Calculated properties

* Al<sub>6</sub>PAs<sub>5</sub> (space group P3m1, no. 156): GFN1-xTB (tight binding) lowest optical-branch frequency at the BZ center (negative for an imaginary mode) 36.62 cm^-1
* tungsten triselenide (space group Pm-3m, no. 221): r2SCAN meta-GGA atomic volume 29.7 Å3/atom
* Fe<sub>3</sub>NiB<sub>4</sub> (space group Cm, no. 8), under uniaxial strain of +1% in the [100] direction: GGA-PBEsol DOS near E<sub>F</sub> (about ±0.2 eV) 0.661 states/eV per atom, spin polarization near the Fermi level -33.23 %, highest spin magnetic moment among all atomic sites 1.067 μB
* zinc blende SiGe, biaxially strained by +0.5% in the (001) plane: GGA-PBE (remark: without LO-TO splitting) highest-frequency Γ mode without LO–TO splitting 395 cm^-1; vs measured: Si0.5Ge0.5 (diamond-type random alloy, Fd-3m): highest zone-centre phonon = 490 cm⁻¹ (film, 300 K, Raman scattering)